Simulation summary

LiCaYN2 (space group P3m1)
functional: r2SCAN+rVV10
volume: 14.5 Å³/atom

Y2Pa2CH3 (space group No. 156)
functional: r²SCAN
density: 8.63 g/cm³
cohesive energy: 4.92 eV/atom
states at Fermi level: 0.61 per eV per atom

boron phosphide (space group No. 160)
functional: r2SCAN, averaged at 300 K
mean hole mass: 0.417 mₑ

Cu2IBr (space group No. 115)
functional: rev-vdW-DF2
magnetic moment: 0.00 μB/atom

Na2CuTaO4 (space group P2/c)
functional: r²SCAN
shear modulus: 28.9 GPa
Young's modulus: 74.5 GPa

Mo6AgSe8 (space group No. 148)
functional: r2SCAN+rVV10, from the Fermi surface
mean plasma frequency: 1.47 eV

CdBrF (space group Pmmn)
functional: r2SCAN+D4
density: 5.07 g/cm³

copper germanium sulfide (space group No. 20), spin-unpolarized
functional: HSE
calculated band gap: 1.44 eV
experimental value: Cu2GeS3 (Cc): band gap = 1.59 eV (exciton photoluminescence)